1. orthorhombic CrZnMg₁₄O₁₆ (Pmmm): HSE06 calculated E_gap 2.03 eV
2. tetragonal Bi₂PtFeHf₂ (I4̄2d): HSE06 calculated E_gap 0.71 eV
3. Eu2H2ICl (P4mm): HSE06 calculated E_gap 2.51 eV
4. triclinic TiAuF₆ (P1̄): HSE06 calculated E_gap 3.03 eV
5. orthorhombic CoSc₃Ge₂ (Pnma): HSE06 calculated E_gap 0.00 eV
6. monoclinic Mo₄Y₂O₁₅ (P2₁/c): HSE06 calculated E_gap 4.80 eV; vs observed: optical gap 3.5 eV (roughly, from a Tauc plot for an indirect gap, at an unstated temperature, by diffuse reflectance, on a powder)
7. tetragonal InAgBr₄ (P4̄2c): HSE06 calculated E_gap 3.31 eV
8. CaLaPd2Ga2 (P-3m1): r²SCAN calculated E_gap 0.00 eV
9. Pb2CrO5 (C2/m): HSE06 calculated E_gap 2.65 eV; vs observed: Pb2CrO5 (C2/m): band gap 2.4 eV (film, spectral photoconductivity)
10. orthorhombic Au₂PdCa₅ (Pbam): r²SCAN calculated E_gap 0.00 eV
11. triclinic MgFeVP₄O₁₄ (P1): HSE06 calculated E_gap 2.91 eV
12. orthorhombic GaPtYb (Pnma): r²SCAN calculated E_gap 0.00 eV
13. Sr2CaPt2 (P4/mbm): r²SCAN calculated E_gap 0.00 eV
14. rhombohedral PuRaCl₆ (R3̄): HSE06 calculated E_gap 2.83 eV
15. SrNi2Bi2 (P21/m): r²SCAN calculated E_gap 0.00 eV
16. KLiNpCl5 (C2/c): HSE06 calculated E_gap 3.65 eV
17. rhombohedral ordered K₀.₅Na₀.₅GaCl₄ (R3̄): HSE06 calculated E_gap 6.05 eV
18. tetragonal AlNi₁₂Co₃ (P4/mmm): HSE06 calculated E_gap 0.00 eV
19. K3Pt2O4 (Cmcm): HSE06 calculated E_gap 0.79 eV
20. Rh2Pt (Immm): HSE06 calculated E_gap 0.00 eV
21. tetragonal RhCoHfMg (P4mm): r²SCAN calculated E_gap 0.00 eV
22. HfNiAl (P-62m): r²SCAN calculated E_gap 0.00 eV
23. cubic In₄Ni₄Ba₃ (I4̄3m): r²SCAN calculated E_gap 0.00 eV
24. monoclinic Ag₃Mg₂P₃O₁₂ (C2/c): HSE06 calculated E_gap 1.11 eV